Task: estimate the vdW-DF-cx result for ordered W0.5Mo0.5Te2 (Pmma, No. 51).
Answer: volume 25 Å³ per atom

Task: estimate the r2SCAN meta-GGA result for Sc5Mg2Hf2Ga4B16 (R-3m, No. 166).
Answer: volume 11 Å³ per atom

Q: What does r2SCAN meta-GGA give for HfNbO4 (C2/c, No. 15)?
A: The volume is 11 Å³ per atom.

Q: What does r2SCAN meta-GGA give for Nb2C (Pbcn, No. 60)?
A: The volume is 14 Å³ per atom.

Q: What does r2SCAN+rVV10 give for CsNb10P5S10 (Amm2, No. 38)?
A: The volume is 23 Å³ per atom.

Task: estimate the r2SCAN+rVV10 result for SrCa2Pb4S7 (P1, No. 1).
Answer: volume 26 Å³ per atom

Task: estimate the HSE06 hybrid DFT result for tetragonal Cu3AsS4.
Answer: volume 18 Å³ per atom
Experimentally, Cu3AsS4 (Pmn21) has a volume of 18.37 Å³/atom (diffraction).

Task: estimate the HSE06 hybrid DFT result for RbKTa2Te2O12 (Imm2, No. 44).
Answer: volume 15 Å³ per atom

Task: estimate the r2SCAN+rVV10 result for Hf8TaTlGa2C6Bi2 (R-3m, No. 166).
Answer: volume 17 Å³ per atom

Task: estimate the HSE06+D3 result for AsPS3 (P21/c, No. 14).
Answer: volume 21 Å³ per atom

Task: estimate the r2SCAN meta-GGA result for CsK2Ag2H4I4F5 (P-42m, No. 111).
Answer: volume 24 Å³ per atom

Q: What does r2SCAN+rVV10 give for K3ScBr6 (P21/c)?
A: The volume is 33 Å³ per atom.

Q: What does HSE06 hybrid DFT give for Cs3Cu2AlSn2S8 (P422, No. 89)?
A: The volume is 31 Å³ per atom.

Task: estimate the r2SCAN meta-GGA result for Sr3LaAl8 (Cmcm).
Answer: volume 25 Å³ per atom

Q: What does r2SCANh give for CuVS3 (Pnma)?
A: The volume is 18 Å³ per atom.

Q: What does HSE06 hybrid DFT give for Ni5Ga2O8 (Immm, No. 71)?
A: The volume is 10 Å³ per atom.